First-principles data

Calculations on sodium copper carbide (NaCuC2) (P4/mmm, no. 123) (uniaxially strained by +1% along [100], zero transverse strain) with GW (G0W0@r2SCAN) yield a computed Eg of 2.1 eV.

Calculations on Zn3Ag3Al2 (P-62m) with PBEsol yield a computed Eg of 0.0 eV.

With AM05, we obtain for GeHfO8Zr2 (I-42m, no. 121) a computed Eg of 4.1 eV.

Calculations on lead zinc selenide (Pb3Zn2Se5) (R3m, no. 160) with rVV10 yield a computed Eg of 0.6 eV.

Calculations on tantalum carbide (TaC2) (P6/mmm, no. 191) (at the lattice parameters of TaB2) with HSE06 yield a computed Eg of 0.0 eV.

Calculations on barium radium strontium sulfide (BaRaSr4S6) (C2/m, no. 12) with LDA (VWN) yield a computed Eg of 2.1 eV.

With DD-RSH-CAM+SOC, we obtain for BaSr3Zn4O8 (Pm) a computed Eg of 5.3 eV.

With HSEsol, we obtain for beta-molybdenum digermanide a computed Eg of 0.0 eV. In the lab, MoGe2 (phase not stated) shows a band gap of 0 eV (metallic, no gap).

Calculations on intermetallic TiWPtAl3 (Amm2, no. 38) with PBEsol yield a computed Eg of 0.0 eV.

Calculations on BBiGa3P3 (Amm2, no. 38) with HSE06 yield a computed Eg of 1.0 eV.

Calculations on scandium indium aluminum oxide (ScInAl2O6) (P-3m1, no. 164) (under an applied pressure of 8 GPa) with DD-RSH-CAM yield a computed Eg of 6.4 eV.

With DD-RSH-CAM, we obtain for Mg3SSe2 (Immm, no. 71) (under an applied pressure of 2.5 GPa) a computed Eg of 3.2 eV.

With LDA, we obtain for CdCuGe2P4 (I-4, no. 82) a computed Eg of 0.0 eV.

Calculations on intermetallic ZrZn2 (P-62m, no. 189) with LDA yield a computed Eg of 0.0 eV. As measured, ZrZn2 (cubic Laves, MgCu2 type, Fd-3m) has a band gap of 0 eV (a metal, no gap).

Calculations on iron gallium silicide (Fe3GaSi2) (P6/mmm, no. 191) with PBEsol+DMFT yield a computed Eg of 0.0 eV.

Calculations on cesium rubidium potassium fluoride (Cs2RbKF4) (P2/m, no. 10) (at the lattice parameters of Cs2RbTlF4) with HSE06 yield a computed Eg of 7.3 eV.

Calculations on magnesium cadmium mercury selenide (MgCdHg2Se4) (I-42m, no. 121) (-1.6% [100] uniaxial strain) with MS-B86bl yield a computed Eg of 0.5 eV.

With TM, we obtain for lanthanum indium sulfide (LaInS2) (R-3m, no. 166) a computed Eg of 1.4 eV.

Calculations on hafnium zirconium tin oxide (HfZrSn2O8) (Immm, no. 71) with DD-RSH-CAM yield a computed Eg of 5.4 eV.

Calculations on RbNa2CuS2 (I4/mmm) with v2-sregTM yield a computed Eg of 2.0 eV.

With r2SCAN+rVV10, we obtain for GaGeSbSe4 (R3m, no. 160) a computed Eg of 0.0 eV.

Calculations on Ta2Se3 (P21/m) (+1.2% biaxial strain in the (100) plane) with r²SCAN yield a computed Eg of 0.0 eV.

With HSE12s+SOC, we obtain for rubidium thallium oxide (RbTlO) (R3m, no. 160) a computed Eg of 1.9 eV.

With HSE06, we obtain for ruthenium diantimonide (RuSb2) (Pnnm, no. 58) (at the lattice parameters of FeSb2) a computed Eg of 0.4 eV. In experiments on unstrained RuSb2 (orthorhombic marcasite-type, Pnnm), the band gap is 0.29 eV (single crystal, electrical resistivity).